Calculated properties

1. α-GeSe in Pnma, No. 62, 2D sheet, 3-layer: HSE06 theoretical smallest valence-to-conduction band gap at the same k-point 1.425 eV; vs experiment: GeSe (Pnma): smallest direct gap = 1.52 eV (nanostructure, 4 layers, diffuse reflectance)
2. wurtzite BP in P63mc, (11-20) surface, 11.2 Å film: PBE theoretical E<sub>g</sub> 0.93 eV; vs experiment: bulk BP (F-43m): band gap = 2.0 eV (298 K)
3. trigonal Te(10-11) surface in P3<sub>1</sub>21, No. 152, slab thickness = 18.9 Å: HSE03 theoretical E<sub>g</sub> 0.00 eV; vs experiment: bulk Te (P3221): band gap = 0.33 eV (single crystal, 10 K, absorption edge fitted with exciton theory)
4. Sn<sub>3</sub>SiGe<sub>2</sub> in Imm2, No. 44: PBEsol density ρ 5.246 g/cm³, average distance from each atom to its closest neighbor 2.587 Å, lattice parameter a 4.267 Å, unit-cell parameter b 4.292 Å, c-axis length 18.30 Å, avg. distance from Ge to its 4 NNs 2.548 Å